DFT results

Crystal & Space group & Case & Theory & Remark & Result & measured \\
\hline
CuNiSn$_{2}$ & P$\bar{3}$m1 & - & PBE & - & density of states within about 0.2 eV of the Fermi energy 0.407 states/eV per atom; Fermi velocity averaged over the Fermi surface 8.374 10⁵ m/s & - \\
sulphur (S) & P3$_{1}$21 & - & LDA & doubtful: it relaxed to a cell whose proportions differ from the given one's by over 8% & V/N 20.7 Å^3/atom & S (Fddd): volume = 25.76 Å³/atom (298 K, diffraction) \\
Hf$_{2}$TiNbN$_{4}$ & R3m & (0001) plane strained biaxially by +2% & PBEsol & doubtful & energy relative to the unstrained structure 11.62 meV per atom & - \\
Ag$_{3}$Co$_{3}$Sn$_{2}$ & R$\bar{3}$m & - & r2SCAN & - & magnetization M 0.55 μB/atom & - \\
BaAl2HfO6 & Imm2 & - & MACE-MPA-0+D3(BJ) (machine-learned potential) & - & lowest zone-center optical phonon frequency (negative if imaginary) -185.3 1/cm & - \\
LuScTa2O8 & P2 & +0.8% biaxial strain in the (001) plane & MACE-MPA-0 (machine-learned potential) & - & energy relative to the unstrained structure 1.282 meV per atom; average in-plane stress (tensile positive) 2.063 GPa & - \\
Cu$_{6}$Al$_{5}$ & C2/c & - & PET-OMAD-S (machine-learned potential) & - & V/N 14.2 Å^3/atom & - \\
MgZn$_{3}$Cd$_{2}$O$_{6}$ & Cm & (100) plane strained biaxially by +2% & HSE06@PBE & - & calculated minimum direct band gap 2.029 eV & - \\